Simulation summary

r²SCAN+D3(BJ) gives Ga4TeSeS2 (No. 156) (remark: doubtful: it includes the strain energy of another functional's geometry) a formation enthalpy of -0.6 eV/atom. DFT-PBEsol gives the lanthanum germanide La3Ge7 (No. 65) an a of 4.159 Å, a b-axis lattice constant of 25.19 Å, a unit-cell edge length c of 4.308 Å, a mass density of 6.807 g/cm3 and an average nearest-neighbor distance of 2.931 Å. DFT-PBEsol predicts that GaAlPAs (No. 160) ((11-20) biaxial strain, ε = +1%) has an a of 3.957 Å, a unit-cell edge length c of 19.47 Å, a mass density of 3.853 g/cm3, an average nearest-neighbor distance of 2.397 Å, a shortest Ga–neighbor distance in the first coordination shell of 2.378 Å and a maximum first-shell bond length around gallium of 2.444 Å. vdW-DF predicts that cotunnite-type SnCl2 (No. 62) has a theoretical direct gap Eg,dir of 3.366 eV. Experiment gives it a band gap of 3.9 eV. DFT-r2SCAN predicts that the barium lead tin oxide Ba2PbSnO6 (No. 123) (ε_biax = +1% in the (001) plane, all other strains zero) has an average nearest-neighbor distance of 2.268 Å, a shortest Pb–neighbor distance in the first coordination shell of 2.129 Å and a maximum first-shell bond length around lead of 2.186 Å. DFT-PBEsol gives the strontium titanium zirconium oxide Sr2TiZrO6 (No. 123) a V/N of 13 Å^3/atom. DFT-r2SCAN predicts that the lanthanum yttrium gallium oxide LaY2GaO6 (No. 156) has a V/N of 13 Å^3/atom. DFT-r2SCAN gives NbNBr (No. 31) (under uniaxial strain of +0.5% in the [100] direction) a density of states within about 0.2 eV of the Fermi energy of 0.423 states/eV per atom. optB88-vdW gives the manganese zinc oxide MnZnO2 (No. 26) (remark: doubtful) a density of states within about 0.2 eV of the Fermi energy of 0.054 states/eV per atom and a spin polarization around the Fermi energy of 74.03 %. PBE+D3(BJ) predicts that the sodium gallium sulfide NaGaS2 (No. 187) (remark: without LO-TO splitting) has an ω_max(Γ) of 327 1/cm. DFT-PBE gives LiGaSTe (No. 6) (remark: doubtful: the cell's symmetry or starting geometry may have kept it from a lower structure) a formation enthalpy of -0.6 eV/atom. rev-vdW-DF2 predicts that Sn2OF2 (C2/m) (-2.25% uniaxial strain along [001]) has an electron band mass of 0.94 m_e. PBE+D3(BJ) predicts that the hafnium titanium sulfide HfTiS4 (No. 164) ((0001) biaxial strain, ε = +1%) (remark: doubtful: the gap is so narrow that the bands may be crossed or inverted) has a theoretical direct gap Eg,dir of 0.289 eV. SCAN predicts that the tantalum vanadium nitride TaVN2 (No. 187) (ordered P-6m2 structure with 100% unlike-atom pairs) (remark: doubtful: it includes the strain energy of another functional's geometry) has an energy difference ΔE with respect to the P3m1 ordered configuration of -8.256 meV/atom. DFT-PBEsol gives a two-dimensional crystal of GeSc2Te4 (remark: without LO-TO splitting) an ω_max(Γ) of 256 1/cm. DFT-r2SCAN gives L12 PtNi3 (Pm-3m) (on the lattice of PtCu3) a magnetic moment per atom of 0.7 Bohr magnetons per atom. In the lab, unstrained PtNi3 (Cu3Au type, Pm-3m) shows a saturation moment per atom of 0.415 μB (0 K, ordered state). revPBE+SOC gives rock-salt AgCl (Fm-3m) a theoretical direct gap Eg,dir of 3.277 eV. Experimentally, it has a smallest direct gap of 5.1 eV (roughly, at an unstated temperature, from the absorption edge). DFT-PBE predicts that VOF3 (No. 30) has a theoretical direct gap Eg,dir of 2.203 eV. PET-OMat-S (machine-learned potential) gives Co2Mn intermetallic (No. 140) a V/N of 11 Å^3/atom. MACE-MPA-0 (machine-learned potential) gives Ni2Au3Al3 (P4mm) an elastic stiffness coefficient c44 of 54.83 GPa. MACE-MPA-0 (machine-learned potential) gives the indium copper oxide InCu3O2 (No. 67) a bulk elastic modulus of 68 GPa. PET-MAD-S 1.6 (machine-learned potential) predicts that TiTa intermetallic (No. 65) (remark: doubtful: it relaxed to a cell whose proportions differ from the given one's by over 8%) has a V/N of 18 Å^3/atom. HSE06+D3(BJ) gives SiSe2 (No. 122) (in the SiS2 lattice) a theoretical direct gap Eg,dir of 2.656 eV. DFT (LDA) gives the cesium rubidium tin fluoride CsRbSnF6 (No. 156) an electron band mass of 0.66 m_e. DFT-r2SCAN gives the rubidium indium sulfide RbInS2 (No. 140) a formation enthalpy of -1.2 eV/atom. DFT-PBEsol gives the strontium magnesium sulfide SrMgS2 (No. 123) a hole effective mass (harmonic mean over directions) of 0.429 m_e, an arithmetic mean of the Voigt and Reuss shear moduli of 38.78 GPa, a modulus of elasticity (Hill average) of 96.01 GPa, an elastic stiffness coefficient c11 of 110.3 GPa and an elastic stiffness coefficient c12 of 47.90 GPa. PET-MAD-S 1.6 (machine-learned potential) predicts that the scandium indium gallium nitride Sc3InGa2N6 (No. 5) has an arithmetic mean of the Voigt and Reuss shear moduli of 118.2 GPa, a modulus of elasticity (Hill average) of 299.4 GPa, a Poisson's ratio νH in the Hill approximation of 0.267, a longitudinal sound velocity vl (polycrystalline) of 7.863 km/s, a transverse sound velocity vt of the polycrystalline aggregate of 4.435 km/s and a Debye temperature from elastic constants of 662.5 K. PBE+U predicts that the thallium vanadium oxide Tl2VO3 (No. 62) has a formation enthalpy of -1.7 eV/atom. PET-OMat-S (machine-learned potential) predicts that the thorium ruthenium germanide ThRu2Ge2 (No. 139) has an elastic stiffness coefficient c44 of 67.79 GPa, a Poisson's ratio νH in the Hill approximation of 0.305, a longitudinal sound velocity vl (polycrystalline) of 4.872 km/s, a transverse sound velocity vt of the polycrystalline aggregate of 2.582 km/s and a Debye temperature from elastic constants of 324.8 K. DFT-HSE06 gives 1T-HfS2 (No. 164) a theoretical direct gap Eg,dir of 2.713 eV. Stillinger-Weber (force field) predicts that the cadmium mercury selenide CdHg2Se3 (No. 21) has a wavenumber of the lowest-lying optical phonon at the Brillouin zone centre (negative if imaginary) of 57.89 1/cm. PBE0@PBE predicts that Sr2LaNbO6 (Pmm2) (-1.5% biaxial strain in the (001) plane) has a theoretical direct gap Eg,dir of 5.162 eV.